formula; space group; case; theory; result; observed
LiMgAlO3; Imm2, orthorhombic; -; DFT-LDA; theoretical smallest direct gap 5.205 eV; -
c-BAs; -; uniaxially strained by +2% along [001]; r²SCAN; theoretical smallest direct gap 3.292 eV; unstrained BAs (F-43m): smallest direct gap 4.12 eV (298 K, ellipsometry)
MgCd3SSe3; R3m, rhombohedral; -; HSE; theoretical smallest direct gap 1.844 eV; -
HfZrGe2O8; I-4m2, tetragonal; under biaxial strain of +1.6% in the (100) plane; HSE; theoretical smallest direct gap 6.062 eV; -
CsClF6; R-3m, rhombohedral; uniaxially strained by -1% along [11-20]; HISS; "theoretical smallest direct gap 5.274 eV; strain energy per atom 0.099 meV/atom; applied uniaxial stress (σ > 0 for tension) -0.084 GPa"; -
Cd3MgSTe3; R3m; -; GGA-PBEsol; theoretical smallest direct gap 0.476 eV; -
Be2PN3; Cmc21; at 10 GPa; HSE; theoretical smallest direct gap 6.489 eV; -
Na2CdSnSe4; I-4, tetragonal; -; DD-r²SCANH; theoretical smallest direct gap 2.981 eV; -
alpha-PbO; P4/nmm, tetragonal; (110) plane strained biaxially by +3%, remaining dimensions unchanged; B3PW91; theoretical smallest direct gap 3.423 eV; unstrained PbO (P4/nmm): smallest direct gap 2.84 eV (300 K, optical absorption)
rock-salt NaBr; Fm-3m; +2% uniaxial strain along [110], other dimensions held; HSE06@PBE; theoretical smallest direct gap 5.200 eV; unstrained NaBr (Fm-3m): band gap 7.7 eV (single crystal)
RbLi2VO4; I-42m, tetragonal; -; HSE; theoretical smallest direct gap 5.418 eV; -
ScAuGe; F-43m, cubic; -; GW (G0W0@HSE06); theoretical smallest direct gap 1.212 eV; -